HfZrO4 (space group P21), N substituting for O (site 2 of 4), 12.5% N | GGA-PBEsol (remark: doubtful) | largest local spin magnetic moment μ_spin: 0.493 μB
CuAu-ordered AlInAs₂ (space group P-4m2), neutral arsenic vacancy, 32-atom cell, from the pure elements | SCAN (remark: doubtful: it includes the strain energy of another functional's geometry) | energy of formation: 3.52 eV
Ga₂Au, slab cut parallel to the (111) plane, about 7 Å thick, with Ge for the outermost Ga | GGA-PBE | average DOS within approximately ±0.2 eV of the Fermi level: 0.499 states/eV per atom
Si₅C₃Ge₂(100) (space group C2), 15.3 Å film | LAK | E_vac − E_VBM: 4.83 eV
Si₂CGe (space group R3m), neutral carbon antisite on the germanium site, 28-atom cell, from the pure elements | DFT-LDA (remark: doubtful: it includes the strain energy of another functional's geometry) | energy of formation: 4.77 eV
Al2SbAs (space group P-4m2), Ge substituting for As, 1 in 8 | GGA-PBEsol | cell length a: 4.186 Å | length of lattice vector c: 5.947 Å | ⟨dNN⟩ (dopant site, 4-fold coordination): 2.474 Å | atomic volume change ΔΩ/Ω0: 0.139 %
TiSi, slab cut parallel to the (010) plane, about 9 Å thick | GGA-PBE | cell length a: 5.009 Å | length of lattice vector b: 6.534 Å | mean distance to the closest neighbouring atom: 2.461 Å | thickness excluding van der Waals radii: 7.505 Å
Nb2BP (space group P63/mmc), (11-20) surface, 6.7 Å film | GGA-PBE | mean distance to the closest neighbouring atom: 2.280 Å | film thickness (nucleus to nucleus): 5.232 Å | shortest nearest-neighbor distance: 2.190 Å
W₂AlAgO₈ (space group P2/c) | GGA-PBEsol | heat of formation: -2.12 eV atom⁻¹
WTi(010) (space group Cmmm), 11.3 Å film | r2SCAN meta-GGA | work function Φ: 4.57 eV
γ-InSe (space group R3m), 2D form, 1 layer | PBE+D3 | E_vac − E_VBM: 5.96 eV
ZrO₂(100) (space group P4₂/nmc), 7.2 Å film | GGA-PBE (remark: doubtful: it includes the strain energy of another functional's geometry) | E_surf: 0.89 J/m² [experimental value: ZrO2 (tetragonal, P42/nmc): mean surface energy 0.9 J/m² (powder, nanostructure, surface enthalpy, nanocrystalline, area from XRD crystallite size, oxide melt solution calorimetry)]
wurtzite ZnTe (space group P6₃mc), manganese dopant on a zinc site, 1 in 18 | HSE06 hybrid DFT | calculated maximum bandgap in the neighbourhood of the Fermi energy: 2.240 eV | calculated energy gap between occupied and unoccupied states: 2.240 eV | total magnetization of the cell: 5 μB | largest local spin magnetic moment μ_spin: 4.391 μB [experimental value: ZnTe (P63mc): band gap 2.3 eV (nanostructure, micro-photoluminescence of single nanowires at room temperature)]
zinc blende SiGe(110), 4.0 Å film, hydrogen-capped | PW91 (remark: doubtful: it includes the strain energy of another functional's geometry) | γ (relative to bulk and molecular H₂): 0.088 J/m²
MnNaP (space group P4/nmm) | GGA-PBE | average DOS within approximately ±0.4 eV of the Fermi level: 0.549 states/eV per atom | spin polarization near the Fermi level: -25.85 % | largest local spin magnetic moment μ_spin: 1.710 μB [experimental value: ordered moment 3.63 μB (for Mn, at 15 K, by neutron diffraction)]
ZrGeO₄ (space group Pmn2₁) | GGA-PBEsol (remark: doubtful) | volume: 18.0 Å³ per atom [experimental value: ZrGeO4 (I41/a): volume 10.41 Å³/atom (diffraction)]
SnTiS₂Se₂ (space group Pm), 2D form, 1 layer | PBE+D3(BJ) | mean distance to the closest neighbouring atom: 2.506 Å | thickness excluding van der Waals radii: 3.146 Å | cell length a: 3.532 Å | length of lattice vector b: 6.414 Å
GaTe (space group R3m), 2D form, 4 layers | SCAN | harmonic mean of the directional hole effective masses: 1.004 m_e
MoSiC₂(11-20) (space group P3m1), 4.7 Å film | GGA-PBE | work function Φ: 4.51 eV
Ca4HfZr3S12 (space group Pm) | GGA-PBE (remark: doubtful: it includes the strain energy of another functional's geometry) | E_mix (ref. CaZrS₃ and CaHfS₃, both Pnma): 0.018 meV/atom
Ge₅SiN₈ (space group I-4), neutral nitrogen vacancy (next to 3 Ge), 28-atom cell | GGA-PBEsol | mean radial shift ⟨Δr⟩ of the defect's first neighbours (negative if inward): -0.124 Å | maximum host-atom displacement: 0.216 Å
Cu₂TiMg (space group P4/mmm), tantalum dopant on a titanium site, 25% Ta | GGA-PBE | cell length a: 3.090 Å | length of lattice vector c: 6.404 Å | ⟨dNN⟩ (dopant site, 8-fold coordination): 2.668 Å | atomic volume change ΔΩ/Ω0: 0.177 %
NbSe2 (space group P63/mmc) | r2SCAN meta-GGA | average DOS within approximately ±0.2 eV of the Fermi level: 0.844 states/eV per atom
cristobalite-type AlPO₄(100) (space group I-4), 7.6 Å film | GGA-PBE | E_vac − E_VBM: 8.38 eV